According to r2SCAN, protoenstatite (magnesium metasilicate) has a calculated direct band gap of 5.54 eV. In the lab, MgSiO3 (enstatite, Pbca) shows a band gap of 8.8 eV (300 K, normal-incidence specular reflectance). According to r2SCAN+rVV10, the (213) face of Pt-Cu-Al compound Pt2CuAl [I4/mmm, No. 139] has a specific surface energy of 2.25 J/m^2. According to r2SCAN, SrGeF6 [P-1] (no spin) has a formation energy per atom of -3.29 eV per atom. At the r2SCAN+rVV10 level, As2 O5 Zr1 [P-1, No. 2] shows a bulk modulus B0 of 54 GPa. At the r2SCAN level, BaPaTaO6 [Pna21] shows a bulk modulus B0 of 105 GPa. According to r2SCAN+rVV10, protactinium telluride (PaTe3) [P21/m, No. 11] has a formation energy per atom of -0.88 eV per atom. At the HSE06 level, zinc-blende cadmium oxide shows a calculated direct band gap of 0.99 eV and a calculated electronic band gap Eg with SOC included of 0.97 eV. Measurements on CdO (Fm-3m) find a smallest direct gap of 2.28 eV (100 K, thermoreflectance) and a band gap of 0.8 eV. According to r2SCAN, B2 C5 V2 W4 (0001) [P-6m2, No. 187] has a specific surface energy of 3.63 J/m^2. At the r2SCAN level, sodium orthoniobate [P1, No. 1] (treated as non-magnetic) shows a volume of 12.3 Å³ per atom. In experiments on Na3NbO4 (C2/m), the volume is 12.16 Å³/atom (20 K, diffraction). At the r2SCAN+rVV10 level, MgScInS4 [P2/c] shows a volume of 21.9 Å³ per atom. At the r2SCAN level, the Fe-Al compound Fe15Al32 [P4/mmm, No. 123] shows a calculated energy band gap of 0.00 eV. According to r2SCAN+rVV10, K2TaNbTe4 [P-6m2] has a ρ of 6.44 g/cm³ and an E_coh per atom of 4.08 eV per atom.